Computed values

* Ca9TeSe2C9 [P-62m]: rSCAN ΔHf -0.75 eV atom⁻¹
* tetragonal Cu2ZnSnS4 [P-42c], neutral V_Sn center, 32 atoms per supercell: hybrid DFT (HSE06) (remark: doubtful: the run may have ended in a false, metastable or unconverged electronic or spin state) theoretical widest DOS gap near the Fermi level EF 0.980 eV, theoretical energy gap between occupied and unoccupied states 0.000 eV
* LiBaPO4 [Cc], N substituting for O (site 2 of 4), 1 in 24: DFT (r2SCAN) theoretical widest DOS gap near the Fermi level EF 3.213 eV, theoretical energy gap between occupied and unoccupied states 1.358 eV
* IrIn3 [Pnma], (100) surface, 11.2 Å film: HSEsol theoretical band-gap energy 0.00 eV [lab value: bulk IrIn3 (P42/mnm): band gap 0 eV (metallic, no gap)]
* cubic Y2CuGa(110) surface [Fm-3m], 9.9-Å-thick slab: hybrid DFT (HSE06) theoretical band-gap energy 0.00 eV
* orthorhombic ZrW2O8 [Pmn21], F_O center (site 4 of 6), 1 in every 32 substituted: DFT (PBEsol) energy of substitution 0.01 eV
* Ca2ZrSnP3N [Pm]: GAM ΔHf -0.37 eV atom⁻¹
* trigonal Ca6Pd2Ge [P31m]: DFT (PBEsol) a-axis lattice constant 7.755 angstrom, cell parameter along the c axis 4.614 angstrom
* cubic VWMoRu(110) surface [F-43m], 4.3-Å-thick slab: DFT (PBEsol) surface energy per unit area 2.87 J/m2
* MgZr3Pt2PdAl2 [Amm2]: r²SCAN+SOC volume 18.1 Å³ per atom
* monoclinic Pd2Cu3 [C2/m], neutral V_Cu center (site 2 of 2), 30 atoms per supercell: HSE12s D(E) averaged from about 0.4 eV below to about 0.4 eV above EF 0.194 states/eV per atom
* orthorhombic Hf2ZrCoCu2Al3(010) surface [Amm2], 22.3-Å-thick slab: HSE12s D(E) averaged from about 0.2 eV below to about 0.2 eV above EF 0.527 states/eV per atom
* hexagonal Zr3Ir2RhAl3 [P-62m]: MACE-MPA-0 (machine-learned potential) ΔHf -0.90 eV atom⁻¹
* Ge11C [C2]: DFT (r2SCAN) volume 19.2 Å³ per atom
* monoclinic Mg2Pd4Sn3(110) surface [C2/m], 7.8-Å-thick slab: SCAN+rVV10 electron work function 3.99 eV
* TaNb4N5 [Cm], O substituting for N (site 4 of 5), 6.67% O: DFT (r2SCAN) (remark: doubtful: the average over energy may be far from the value at the Fermi level itself, and can even change the other way) D(E) averaged from about 0.4 eV below to about 0.4 eV above EF 0.095 states/eV per atom
* monoclinic TlFeS2(100) surface [C2/m], 10.1-Å-thick slab: DFT (r2SCAN) (remark: not the ground state; doubtful) surface energy per unit area 0.24 J/m2
* NiAs-type AlAs [P63/mmc], Ni substituting for Al, 1 in 18: DFT (r2SCAN) a-axis lattice constant 3.753 angstrom, cell parameter along the c axis 5.866 angstrom, mean distance between the dopant and its 6 nearest neighbours 2.559 angstrom, ΔV_atom/V_atom -1.060 %
* monoclinic Ta2W2Se7Te [Pm]: r²SCAN+D3(BJ) a-axis lattice constant 5.902 angstrom, length of lattice vector b 3.405 angstrom, cell parameter along the c axis 13.08 angstrom, β (conventional cell) 90.10 °
* monoclinic PtNiSb4(110) surface [P2/m], 9.5-Å-thick slab: r²SCAN-L D(E) averaged from about 0.2 eV below to about 0.2 eV above EF 0.347 states/eV per atom
* Mn5Si3-type Zr5Si3, Fe_Zr center (8-fold site), 1 in every 20 substituted: DFT (r2SCAN) D(E) averaged from about 0.4 eV below to about 0.4 eV above EF 0.490 states/eV per atom, DOS spin polarization near EF -1.19 %, M_tot per cell 3.618 Bohr magnetons, largest local magnetic moment (spin contribution) 2.872 Bohr magnetons
* cubic Laves phase ZrCo2, neutral V_Zr center, 24 atoms per supercell: PBEsol+DMFT largest long-lived d-shell local moment in the paramagnetic state 0.351 Bohr magnetons, max. d-shell μ_inst 1.503 Bohr magnetons
* orthorhombic PtAuAg2 [Pmm2]: MACE-MPA-0 (machine-learned potential) lowest zone-center optical phonon frequency (negative if imaginary) 62.75 cm⁻¹
* orthorhombic In2VO5(001) surface [Cmcm], 5.1-Å-thick slab: MVS electron work function 2.71 eV
* Ag2TeI6 [P-31m], sheet, 2 layers: HSE06+D3 theoretical band-gap energy 2.31 eV
* trigonal Hf2ZrC2N(11-20) surface [P3m1], 4.9-Å-thick slab: DFT (PBEsol) surface energy per unit area 3.71 J/m2
* monoclinic Fe5Al6 [C2/m]: DFT (PBEsol) D(E) averaged from about 0.4 eV below to about 0.4 eV above EF 0.862 states/eV per atom, DOS spin polarization near EF -41.37 %, largest local magnetic moment (spin contribution) 1.807 Bohr magnetons
* Ba2AuIn4Ge3 [P-4m2], neutral In-on-Ba antisite, 30-atom cell: DFT (r2SCAN) D(E) averaged from about 0.4 eV below to about 0.4 eV above EF 0.350 states/eV per atom
* Ba4Co4SiGe3 [I4mm]: DFT (PBEsol) volumetric mass density 5.578 g/cm3, average nearest-neighbor distance 2.598 angstrom, a-axis lattice constant 5.610 angstrom, cell parameter along the c axis 19.51 angstrom, average distance d_avg from Si to the 4 nearest atoms 2.241 angstrom, average distance d_avg from Ge to the 4 nearest atoms 2.322 angstrom
* orthorhombic Y7Pt2Se2 [Imm2], neutral V_Pt center, 33-atom supercell, referenced to the pure elements: r²SCAN+SOC (remark: doubtful: it includes the strain energy of another functional's geometry) defect formation enthalpy ΔHf 3.80 eV
* tetragonal In5GaP4As2 [P-4m2], Mg_In center (next to 2 As and 2 P), 1 in every 10 substituted: DFT (LDA) (remark: doubtful: it includes the strain energy of another functional's geometry) energy of substitution 0.03 eV
* tetragonal Sr2IrO4 [I4/mmm]: DFT (r2SCAN) a-axis lattice constant 3.913 angstrom, cell parameter along the c axis 12.66 angstrom, volumetric mass density 7.392 g/cm3, average nearest-neighbor distance 2.119 angstrom, average distance d_avg from Ir to the 6 nearest atoms 1.990 angstrom [lab value: a = 3.89, c = 12.92 Å (K2MgF4 type)]